{"formula": "PdPbBa2O4", "sg": "I4/mmm", "xc": "MACE-MPA-0 (machine-learned potential)", "ΔEf [eV per atom]": -1.75}
{"formula": "Cd2HgTe3", "sg": "P3m1", "case": "neutral Hg vacancy (site 1 of 2), 36-atom cell, from the pure elements", "xc": "vdW-DF3-opt2", "remark": "doubtful: it includes the strain energy of another functional's geometry", "formation enthalpy [eV]": 1.40}
{"formula": "(001) Ag4TeO5 surface", "sg": "I4/m", "case": "7.8 Å film", "xc": "HSE06", "electron affinity χ [eV]": 5.04}
{"formula": "Sn4Pb4Se3Te5", "sg": "Cm", "case": "neutral Se-on-Te antisite defect (site 1 of 4), 32-atom cell", "xc": "HISS", "computed widest band gap in the vicinity of the Fermi level [eV]": 0.798, "computed HOMO-LUMO gap [eV]": 0.798}
{"formula": "RaI3Br", "sg": "P1", "xc": "r2SCAN", "orientationally averaged effective hole mass (harmonic average) [mₑ]": 2.071}
{"formula": "(110) InAuHf surface", "sg": "I4/mmm", "case": "4.8 Å film", "xc": "PBEsol", "electron work function [eV]": 4.30}
{"formula": "Sc6As2SeS3", "sg": "C2", "xc": "HSE03", "cell volume per atom [Å³/atom]": 18.9}
{"formula": "(001) HgKS surface", "sg": "C2/m", "case": "7.1 Å film", "xc": "PBEsol", "electron affinity χ [eV]": 1.94}
{"formula": "In2Al3As3Sb2", "sg": "Imm2", "case": "Sn substituting for Sb (next to 4 Al), 1 in 10", "xc": "PBEsol", "ΔE_sub [eV]": 1.20}
{"formula": "NiPtV6", "sg": "Pm-3", "case": "neutral vacant Pt site, 32-atom cell", "xc": "r2SCAN", "average nearest-neighbor outward relaxation at the defect site [Å]": -0.070, "maximum displacement of a host atom from its unrelaxed position [Å]": 0.074}
{"formula": "monoclinic ZrO2", "sg": "P21/c", "case": "(110) surface, 7.3 Å film", "xc": "optPBE-vdW", "valence band maximum below the vacuum level [eV]": 6.31}
{"formula": "(11-20) SnAg3Mg4 surface", "sg": "R-3m", "case": "11.8 Å film", "xc": "HSE06", "density of states within about 0.2 eV of the Fermi energy [states/eV per atom]": 0.307}
{"formula": "Ca2CoTeO6", "sg": "P21/c", "case": "(010) surface, 11.2 Å film", "xc": "r2SCAN+rVV10", "surface formation energy [J/m2]": 1.40}
{"formula": "(010) W3HfC4 surface", "sg": "C2/m", "case": "4.7 Å film", "xc": "r2SCAN", "electron work function [eV]": 4.43}
{"formula": "VNbCSn", "sg": "P-3m1", "case": "neutral vacant C site (next to 6 V), 32-atom cell", "xc": "AM05", "density of states within about 0.4 eV of the Fermi energy [states/eV per atom]": 0.599}
{"formula": "Zn6MgSe5Te2", "sg": "R3m", "case": "Fe replacing Zn (site 2 of 6), 1 in 18", "xc": "HSE06", "computed widest band gap in the vicinity of the Fermi level [eV]": 1.087, "computed HOMO-LUMO gap [eV]": 1.087, "net magnetic moment of the simulation cell (spin only) [Bohr magnetons]": 4, "maximum local spin moment [Bohr magnetons]": 3.570}
{"formula": "(101) AlNiNO surface", "sg": "P4/nmm", "case": "15.6 Å film", "xc": "PBEsol", "electron work function [eV]": 4.19}
{"formula": "(100) Al2CuAsSe2 surface", "sg": "I-4m2", "case": "5.9 Å film", "xc": "r2SCAN", "computed bandgap energy [eV]": 0.00}
{"formula": "scheelite-type VYO4", "case": "In replacing vanadium, 1 in 4", "experiment": "undoped VYO4 (I41/amd): optical gap 3.7 eV (powder, 295 K, inflection point of the photoluminescence excitation edge)", "xc": "HSE06", "computed widest band gap in the vicinity of the Fermi level [eV]": 1.948, "computed HOMO-LUMO gap [eV]": 1.837, "net magnetic moment of the simulation cell (spin only) [Bohr magnetons]": 2, "maximum local spin moment [Bohr magnetons]": 0.615}
{"formula": "Li3TeF", "sg": "Pm-3m", "xc": "LDA", "cell volume per atom [Å³/atom]": 13.9}
{"formula": "WGaInO6", "sg": "P-421m", "case": "neutral vacant O site (next to 2 In and 1 W), 36-atom cell, from the pure elements", "xc": "r2SCAN", "formation enthalpy [eV]": 4.03}
{"formula": "IrMg2Si2", "sg": "P4/mbm", "case": "neutral vacant Mg site, 40-atom cell, from the pure elements", "xc": "LDA", "formation enthalpy [eV]": 1.70}
{"formula": "(100) CuRbO2 surface", "sg": "C2/c", "case": "15.9 Å film", "xc": "HSEsol", "valence band maximum below the vacuum level [eV]": 6.19}
{"formula": "Ba2Cu3Se2O2", "sg": "I4/mmm", "case": "(100) surface, 8.0 Å film", "xc": "HSE06", "remark": "doubtful", "density of states within about 0.2 eV of the Fermi energy [states/eV per atom]": 0.142}